Cr$_2$C (dichromium carbide) [Pnma] was studied in r2SCAN meta-GGA, where its plasma frequency equals 2.46 eV, its Fermi-surface rms average of v$_F$ equals 1.86 ×10⁵ m/s, its ρ$_{0λ}$ product equals 16.1 ×10⁻¹⁶ Ω m², its minimum plasma frequency equals 2.19 eV, its max. plasma freq. equals 2.74 eV and its electrical resistivity times electron mean free path (ρ·λ) for transport along the best axis equals 13.1 ×10⁻¹⁶ Ω m².
NiIr2Pt [Pmm2] was studied in r2SCAN meta-GGA, where its plasma frequency equals 5.81 eV, its Fermi-surface rms average of v$_F$ equals 3.89 ×10⁵ m/s, its ρ$_{0λ}$ product equals 6.34 ×10⁻¹⁶ Ω m², its minimum plasma frequency equals 5.06 eV, its max. plasma freq. equals 6.26 eV and its electrical resistivity times electron mean free path (ρ·λ) for transport along the best axis equals 5.64 ×10⁻¹⁶ Ω m².
Ca$_2$Pd$_3$InGe$_4$ [P-4m2] was studied in r2SCAN meta-GGA, where its plasma frequency equals 4.99 eV, its Fermi-surface rms average of v$_F$ equals 6.66 ×10⁵ m/s, its ρ$_{0λ}$ product equals 13.7 ×10⁻¹⁶ Ω m², its minimum plasma frequency equals 3.94 eV, its max. plasma freq. equals 5.44 eV and its electrical resistivity times electron mean free path (ρ·λ) for transport along the best axis equals 11.6 ×10⁻¹⁶ Ω m².
Within r2SCAN meta-GGA, Sr$_3$Pt$_2$Si$_2$ [Immm] is found to have a plasma frequency of 3.27 eV, a Fermi-surface rms average of v$_F$ of 3.98 ×10⁵ m/s, a ρ$_{0λ}$ product of 21.0 ×10⁻¹⁶ Ω m², a minimum plasma frequency of 1.47 eV, a max. plasma freq. of 4.87 eV and an electrical resistivity times electron mean free path (ρ·λ) for transport along the best axis of 10.7 ×10⁻¹⁶ Ω m².
Cr$_2$GeN [R-3m] was studied in r2SCAN meta-GGA, where its plasma frequency equals 2.39 eV, its Fermi-surface rms average of v$_F$ equals 2.35 ×10⁵ m/s, its ρ$_{0λ}$ product equals 22.0 ×10⁻¹⁶ Ω m², its minimum plasma frequency equals 1.70 eV, its max. plasma freq. equals 2.67 eV and its electrical resistivity times electron mean free path (ρ·λ) for transport along the best axis equals 18.4 ×10⁻¹⁶ Ω m².
Within r2SCAN meta-GGA, YPdAu$_2$ [Pmmn] is found to have a plasma frequency of 4.93 eV, a Fermi-surface rms average of v$_F$ of 7.19 ×10⁵ m/s, a ρ$_{0λ}$ product of 15.7 ×10⁻¹⁶ Ω m², a minimum plasma frequency of 3.97 eV, a max. plasma freq. of 5.45 eV and an electrical resistivity times electron mean free path (ρ·λ) for transport along the best axis of 12.8 ×10⁻¹⁶ Ω m².
Within r2SCAN meta-GGA, LaPdGa$_2$Ge [Imm2] is found to have a plasma frequency of 3.80 eV, a Fermi-surface rms average of v$_F$ of 6.69 ×10⁵ m/s, a ρ$_{0λ}$ product of 23.9 ×10⁻¹⁶ Ω m², a minimum plasma frequency of 2.93 eV, a max. plasma freq. of 4.25 eV and an electrical resistivity times electron mean free path (ρ·λ) for transport along the best axis of 19.1 ×10⁻¹⁶ Ω m².
La$_2$Pd$_3$ZnSi$_4$ [P-4m2] was studied in r2SCAN meta-GGA, where its plasma frequency equals 4.62 eV, its Fermi-surface rms average of v$_F$ equals 6.66 ×10⁵ m/s, its ρ$_{0λ}$ product equals 15.8 ×10⁻¹⁶ Ω m², its minimum plasma frequency equals 2.84 eV, its max. plasma freq. equals 5.29 eV and its electrical resistivity times electron mean free path (ρ·λ) for transport along the best axis equals 12.2 ×10⁻¹⁶ Ω m².
BaSrCu$_2$Sn$_4$ [Amm2] was studied in r2SCAN meta-GGA, where its plasma frequency equals 4.08 eV, its Fermi-surface rms average of v$_F$ equals 6.71 ×10⁵ m/s, its ρ$_{0λ}$ product equals 21.3 ×10⁻¹⁶ Ω m², its minimum plasma frequency equals 2.34 eV, its max. plasma freq. equals 4.78 eV and its electrical resistivity times electron mean free path (ρ·λ) for transport along the best axis equals 16.3 ×10⁻¹⁶ Ω m².
CuInZrTeSe$_2$ [Cmcm] was studied in r2SCAN+rVV10, where its plasma frequency equals 0.26 eV, its Fermi-surface rms average of v$_F$ equals 2.03 ×10⁵ m/s, its minimum plasma frequency equals 0.11 eV and its max. plasma freq. equals 0.33 eV.
Within r2SCAN meta-GGA, ZrZn$_4$ [Fm-3m] is found to have a plasma frequency of 2.30 eV, a Fermi-surface rms average of v$_F$ of 3.64 ×10⁵ m/s and a ρ$_{0λ}$ product of 38.6 ×10⁻¹⁶ Ω m².
Within r2SCAN meta-GGA, TiTaCo2Ir2Zn2 [P-4m2] is found to have a plasma frequency of 3.61 eV, a Fermi-surface rms average of v$_F$ of 4.98 ×10⁵ m/s, a ρ$_{0λ}$ product of 19.6 ×10⁻¹⁶ Ω m², a minimum plasma frequency of 3.58 eV, a max. plasma freq. of 3.65 eV and an electrical resistivity times electron mean free path (ρ·λ) for transport along the best axis of 19.6 ×10⁻¹⁶ Ω m².
Ba$_4$GdPt$_3$O$_{12}$ [C2/m] was studied in r2SCAN meta-GGA, where its plasma frequency equals 0.71 eV, its Fermi-surface rms average of v$_F$ equals 0.96 ×10⁵ m/s, its ρ$_{0λ}$ product equals 100 ×10⁻¹⁶ Ω m², its minimum plasma frequency equals 0.52 eV, its max. plasma freq. equals 0.98 eV and its electrical resistivity times electron mean free path (ρ·λ) for transport along the best axis equals 56.6 ×10⁻¹⁶ Ω m².
Within r2SCAN meta-GGA, CrNi$_5$Zn$_4$ [P4/mmm] is found to have a plasma frequency of 3.13 eV, a Fermi-surface rms average of v$_F$ of 3.07 ×10⁵ m/s, a ρ$_{0λ}$ product of 19.2 ×10⁻¹⁶ Ω m², a minimum plasma frequency of 3.11 eV, a max. plasma freq. of 3.14 eV and an electrical resistivity times electron mean free path (ρ·λ) for transport along the best axis of 18.1 ×10⁻¹⁶ Ω m².
When In (I4/mmm) is measured, the plasma energy is 10.9 eV (unrestricted Drude plus two-Lorentz fit). In (indium) [Cmce] was studied in r2SCAN meta-GGA, where its plasma frequency equals 4.94 eV, its Fermi-surface rms average of v$_F$ equals 10.8 ×10⁵ m/s, its ρ$_{0λ}$ product equals 23.8 ×10⁻¹⁶ Ω m², its minimum plasma frequency equals 2.64 eV, its max. plasma freq. equals 6.81 eV and its electrical resistivity times electron mean free path (ρ·λ) for transport along the best axis equals 13.3 ×10⁻¹⁶ Ω m².
LuCo$_2$Ge$_2$ [I4/mmm] was studied in r2SCAN meta-GGA, where its plasma frequency equals 3.23 eV, its Fermi-surface rms average of v$_F$ equals 4.24 ×10⁵ m/s and its ρ$_{0λ}$ product equals 21.0 ×10⁻¹⁶ Ω m².
Ti$_2$WZn [P4/mmm] was studied in r2SCAN meta-GGA, where its plasma frequency equals 4.39 eV, its Fermi-surface rms average of v$_F$ equals 3.73 ×10⁵ m/s, its ρ$_{0λ}$ product equals 9.97 ×10⁻¹⁶ Ω m², its minimum plasma frequency equals 3.63 eV, its max. plasma freq. equals 4.73 eV and its electrical resistivity times electron mean free path (ρ·λ) for transport along the best axis equals 8.59 ×10⁻¹⁶ Ω m².
Pt2AlSn4 [R-3m] was studied in r2SCAN meta-GGA, where its plasma frequency equals 4.32 eV, its Fermi-surface rms average of v$_F$ equals 8.30 ×10⁵ m/s, its ρ$_{0λ}$ product equals 23.3 ×10⁻¹⁶ Ω m², its minimum plasma frequency equals 3.66 eV, its max. plasma freq. equals 4.62 eV and its electrical resistivity times electron mean free path (ρ·λ) for transport along the best axis equals 20.6 ×10⁻¹⁶ Ω m².
Ba$_2$CaPd$_3$Sb$_4$ [P-4m2] was studied in r2SCAN+rVV10, where its plasma frequency equals 2.98 eV, its Fermi-surface rms average of v$_F$ equals 4.53 ×10⁵ m/s, its ρ$_{0λ}$ product equals 26.4 ×10⁻¹⁶ Ω m², its minimum plasma frequency equals 1.63 eV, its max. plasma freq. equals 3.47 eV and its electrical resistivity times electron mean free path (ρ·λ) for transport along the best axis equals 20.0 ×10⁻¹⁶ Ω m².
Nb$_3$PtN [Cmcm] was studied in r2SCAN meta-GGA, where its plasma frequency equals 3.19 eV, its Fermi-surface rms average of v$_F$ equals 2.89 ×10⁵ m/s, its ρ$_{0λ}$ product equals 15.3 ×10⁻¹⁶ Ω m², its minimum plasma frequency equals 2.71 eV, its max. plasma freq. equals 3.68 eV and its electrical resistivity times electron mean free path (ρ·λ) for transport along the best axis equals 11.9 ×10⁻¹⁶ Ω m².
omega-phase FeCu$_2$Al$_7$ was studied in r2SCAN meta-GGA, where its plasma frequency equals 3.16 eV, its Fermi-surface rms average of v$_F$ equals 4.77 ×10⁵ m/s, its ρ$_{0λ}$ product equals 25.4 ×10⁻¹⁶ Ω m², its minimum plasma frequency equals 2.73 eV, its max. plasma freq. equals 3.35 eV and its electrical resistivity times electron mean free path (ρ·λ) for transport along the best axis equals 22.6 ×10⁻¹⁶ Ω m².
Hf$_4$TiRh$_3$ [Pmmm] was studied in r2SCAN meta-GGA, where its plasma frequency equals 4.02 eV, its Fermi-surface rms average of v$_F$ equals 4.12 ×10⁵ m/s, its ρ$_{0λ}$ product equals 13.4 ×10⁻¹⁶ Ω m², its minimum plasma frequency equals 3.26 eV, its max. plasma freq. equals 4.97 eV and its electrical resistivity times electron mean free path (ρ·λ) for transport along the best axis equals 9.54 ×10⁻¹⁶ Ω m².
Pt$_5$Ag$_3$ [C2/m] was studied in r2SCAN meta-GGA, where its plasma frequency equals 4.87 eV, its Fermi-surface rms average of v$_F$ equals 4.04 ×10⁵ m/s, its ρ$_{0λ}$ product equals 9.89 ×10⁻¹⁶ Ω m², its minimum plasma frequency equals 3.71 eV, its max. plasma freq. equals 6.16 eV and its electrical resistivity times electron mean free path (ρ·λ) for transport along the best axis equals 6.31 ×10⁻¹⁶ Ω m².
BaRuZnGa2 [P4/mmm] was studied in r2SCAN meta-GGA, where its plasma frequency equals 3.31 eV, its Fermi-surface rms average of v$_F$ equals 6.06 ×10⁵ m/s, its ρ$_{0λ}$ product equals 29.2 ×10⁻¹⁶ Ω m², its minimum plasma frequency equals 3.17 eV, its max. plasma freq. equals 3.37 eV and its electrical resistivity times electron mean free path (ρ·λ) for transport along the best axis equals 28.0 ×10⁻¹⁶ Ω m².
Sr2PdCuAs4 [Amm2] was studied in r2SCAN meta-GGA, where its plasma frequency equals 4.76 eV, its Fermi-surface rms average of v$_F$ equals 6.69 ×10⁵ m/s, its ρ$_{0λ}$ product equals 15.7 ×10⁻¹⁶ Ω m², its minimum plasma frequency equals 2.15 eV, its max. plasma freq. equals 6.49 eV and its electrical resistivity times electron mean free path (ρ·λ) for transport along the best axis equals 9.45 ×10⁻¹⁶ Ω m².
Within r2SCAN meta-GGA, MgZr$_2$Rh$_3$ [P4/mmm] is found to have a plasma frequency of 4.20 eV, a Fermi-surface rms average of v$_F$ of 4.64 ×10⁵ m/s, a ρ$_{0λ}$ product of 14.3 ×10⁻¹⁶ Ω m², a minimum plasma frequency of 2.68 eV, a max. plasma freq. of 4.78 eV and an electrical resistivity times electron mean free path (ρ·λ) for transport along the best axis of 11.1 ×10⁻¹⁶ Ω m².
Within r2SCAN+rVV10, Tl$_3$Ce$_2$MnS$_6$ [C2/m] is found to have a plasma frequency of 0.03 eV and a Fermi-surface rms average of v$_F$ of 0.03 ×10⁵ m/s.
Ca$_4$Al$_3$Si [Pmm2] was studied in r2SCAN meta-GGA, where its plasma frequency equals 3.17 eV, its Fermi-surface rms average of v$_F$ equals 3.96 ×10⁵ m/s, its ρ$_{0λ}$ product equals 21.5 ×10⁻¹⁶ Ω m², its minimum plasma frequency equals 2.05 eV, its max. plasma freq. equals 4.00 eV and its electrical resistivity times electron mean free path (ρ·λ) for transport along the best axis equals 15.8 ×10⁻¹⁶ Ω m².
BaCu4Ge2 [Cmmm] was studied in r2SCAN meta-GGA, where its plasma frequency equals 5.30 eV, its Fermi-surface rms average of v$_F$ equals 7.07 ×10⁵ m/s, its ρ$_{0λ}$ product equals 13.0 ×10⁻¹⁶ Ω m², its minimum plasma frequency equals 4.79 eV, its max. plasma freq. equals 5.67 eV and its electrical resistivity times electron mean free path (ρ·λ) for transport along the best axis equals 11.1 ×10⁻¹⁶ Ω m².
La$_6$PdSb$_2$ [P-62m] was studied in r2SCAN+rVV10, where its plasma frequency equals 1.67 eV, its Fermi-surface rms average of v$_F$ equals 2.18 ×10⁵ m/s, its ρ$_{0λ}$ product equals 41.6 ×10⁻¹⁶ Ω m², its minimum plasma frequency equals 1.48 eV, its max. plasma freq. equals 1.99 eV and its electrical resistivity times electron mean free path (ρ·λ) for transport along the best axis equals 31.1 ×10⁻¹⁶ Ω m².
CaIrO3 [Pnma] was studied in r2SCAN meta-GGA, where its plasma frequency equals 1.93 eV, its Fermi-surface rms average of v$_F$ equals 2.24 ×10⁵ m/s, its ρ$_{0λ}$ product equals 32.5 ×10⁻¹⁶ Ω m², its minimum plasma frequency equals 1.67 eV, its max. plasma freq. equals 2.13 eV and its electrical resistivity times electron mean free path (ρ·λ) for transport along the best axis equals 26.9 ×10⁻¹⁶ Ω m².
Within r2SCAN meta-GGA, CaAg2ZnGa [Imm2] is found to have a plasma frequency of 6.03 eV, a Fermi-surface rms average of v$_F$ of 8.69 ×10⁵ m/s, a ρ$_{0λ}$ product of 12.3 ×10⁻¹⁶ Ω m², a minimum plasma frequency of 5.53 eV, a max. plasma freq. of 6.34 eV and an electrical resistivity times electron mean free path (ρ·λ) for transport along the best axis of 11.2 ×10⁻¹⁶ Ω m².